tetragonal CuMg$_2$AlSe$_4$ [I-42m], (110) surface plane by r2SCAN+rVV10 -> surface energy 0.63 J m⁻²
orthorhombic TbNiGe$_2$ [Immm] by r2SCAN meta-GGA -> bulk modulus B$_0$ 114 GPa
hexagonal Zr$_2$Ni$_3$Si [P6$_3$/mmc], (10-13) surface plane, spin-paired calculation by DFT (PBEsol) -> surface energy 2.27 J m⁻²
hexagonal Hf$_3$GeN$_2$ [P6$_3$/mmc] by r2SCAN meta-GGA -> elongation of the Wulff shape 1.31, Wulff shape flatness 1, largest {hkl} Wulff area fraction 64 %, weighted surface energy γ̄ (Wulff shape) 1.78 J m⁻², ΔE$_f$ (5 nm particle) -1.214 eV/atom, sphericity of the Wulff shape 0.93
Y3BiO6 [R-3] by r2SCAN meta-GGA -> elongation of the Wulff shape 1.022, Wulff shape flatness 1, weighted surface energy γ̄ (Wulff shape) 0.94 J m⁻², ΔE$_f$ (5 nm particle) -3.029 eV/atom, sphericity of the Wulff shape 0.94
LaTiSbO6 [P312] by r2SCAN meta-GGA -> cell volume per atom 13.6 Å3/atom
triclinic MnSnF$_4$ [P-1] by r2SCAN+U -> modulus of rigidity 24 GPa, E-modulus 55 GPa
tetragonal Al$_2$BiP [I-42d] by HSE06 with spin-orbit coupling -> E$_g$ (HSE06+SOC) 1.16 eV, spin-orbit split-off energy Δ$_{SO}$ (HSE06) 1.273 eV, VBM spin splitting (HSE06) 5 meV, coefficient of the k-linear term in the valence-band-edge spin splitting calculated with HSE06 0.23 eV Å, proportion of Rashba-type spin texture at the VB edge calculated with HSE06 0.00 %, fraction of the valence-band-edge spin texture along a single axis (HSE06) 50 %
tetragonal Sc$_{16}$MnAl$_{47}$ [I4/mmm], (100) surface plane by r2SCAN meta-GGA -> surface energy 1.56 J m⁻²
Y3ZrN4 [C2/m] by r2SCAN meta-GGA -> magnetization M 0.00 μB per atom
orthorhombic AlGeP [Imm2] by HSE06 hybrid DFT -> theoretical smallest direct gap 1.81 eV
orthorhombic TiV$_2$O$_4$ [Cmmm] by HSE06 hybrid DFT -> theoretical E$_g$ 1.34 eV
trigonal Ba$_4$Ta$_2$O$_9$ [P321], (11-20) surface plane by r2SCAN meta-GGA (remark: from the mean of two faces 0.3 eV apart; about 2.1 eV more on a face of like energy) -> semilocal ionization energy 3.96 eV, electron affinity χ from a semilocal functional -0.67 eV
tetragonal SrAuSi$_3$ [I4mm], neutral missing Sr atom by r2SCAN meta-GGA -> vacancy-induced Δμ$_{tot}$ 0.00 μB
ScGeSi [Cmcm], (010) surface by r2SCAN meta-GGA -> work function 4.59 eV
trigonal Au$_2$ZnGa$_2$ [P-3m1] by r2SCAN meta-GGA -> magnetization M 0.00 μB per atom
Nd2Zr2O7 [Fd-3m] by r2SCAN meta-GGA -> bulk modulus B$_0$ 176 GPa [experiment: bulk modulus 140 GPa (powder, high-pressure X-ray diffraction)]
tetragonal RbCdBi [P4/nmm] by r2SCAN+rVV10 -> cell volume per atom 35.3 Å3/atom
TiCoRuGa [F-43m] by r2SCAN meta-GGA -> enthalpy of formation -0.60 eV/atom
SrBeSbH [P3m1] by r2SCAN+rVV10 -> cell volume per atom 18.9 Å3/atom
tetragonal Ti$_4$TaC$_5$ [I4/mmm] by r2SCAN meta-GGA -> surface energy γ of the lowest-energy face in its most stable termination at the carbon-rich limit 1.50 J m⁻², WF of the most easily formed facet in its most stable termination at the carbon-rich chemical potential limit 3.48 eV
orthorhombic MgSnAsP [I2$_1$2$_1$2$_1$], (001) surface plane by DD-RSH-CAM, as a correction to r2SCAN+rVV10 -> depth of the valence band maximum below the vacuum level from DD-RSH-CAM 5.74 eV, EA (DD-RSH-CAM) 3.69 eV
rhombohedral ZnMn$_3$O$_7$·3H$_2$O [R-3] by r2SCAN+U+rVV10 (remark: the magnetic order is undecided) -> maximum magnetic moment on an individual atom 2.61 μB, volume magnetization μ$_{0M}$ 0.63 T, min(E$_{non}$-FM) − E$_{FM}$ 0.0 meV per magnetic atom
monoclinic Zr$_4$N$_5$ [C2/m], (201) surface plane, slab: large by r2SCAN meta-GGA -> ΔE_OH* (r2SCAN) -1.68 eV